Calculations on AsBi2In2Lu [P-6m2] with PBE+D3(BJ) yield a volume of 36.1 Å³/atom.
With MS2, we obtain for CuZr3 [Pm-3m] a volume of 19.6 Å³/atom.
Calculations on manganese monotelluride (MnTe) [P63/mmc] with SevenNet-l3i5 (machine-learned potential) (remark: doubtful: it relaxed to a cell whose proportions differ from the given one's by over 8%) yield a volume of 22.8 Å³/atom. When MnTe (Fm-3m) is measured, the volume is 26.73 Å³/atom (diffraction).
Calculations on B4Co2NiPt [Pm] ((100) biaxial strain, ε = -1%) with r2SCAN yield a volume of 8.4 Å³/atom.
With rigid-ion Morse (force field), we obtain for scandium sesquioxide (Sc2O3) [R3m] a volume of 12.7 Å³/atom. Experiment gives Sc2O3 (Ia-3) a volume of 11.89 Å³/atom (296 K, diffraction).
With r2SCAN, we obtain for O3PtZn [Cmcm] (pressurized to 4 GPa) a volume of 10.1 Å³/atom.
Calculations on V2CoNiSi8 [R3m] (+1% biaxial strain in the (0001) plane) with PBE yield a volume of 14.3 Å³/atom.
With PET-OMat-S (machine-learned potential), we obtain for Mn3IrN [Pm-3m] a volume of 11.5 Å³/atom. In the lab, Mn3IrN (Pm-3m) shows a volume of 11.98 Å³/atom (diffraction).
Calculations on As3GaIn2 [P3m1] with PBEsol yield a volume of 26.4 Å³/atom.
Calculations on AlB3N4 [Imm2] with LDA yield a volume of 10.0 Å³/atom.
With optB88-vdW, we obtain for GeHfN2 [P4/mmm] a volume of 12.2 Å³/atom.
Calculations on HfO4Sn [P-421m] (+1.5% axial strain in the [110] direction) with SevenNet-0 (machine-learned potential) yield a volume of 12.8 Å³/atom.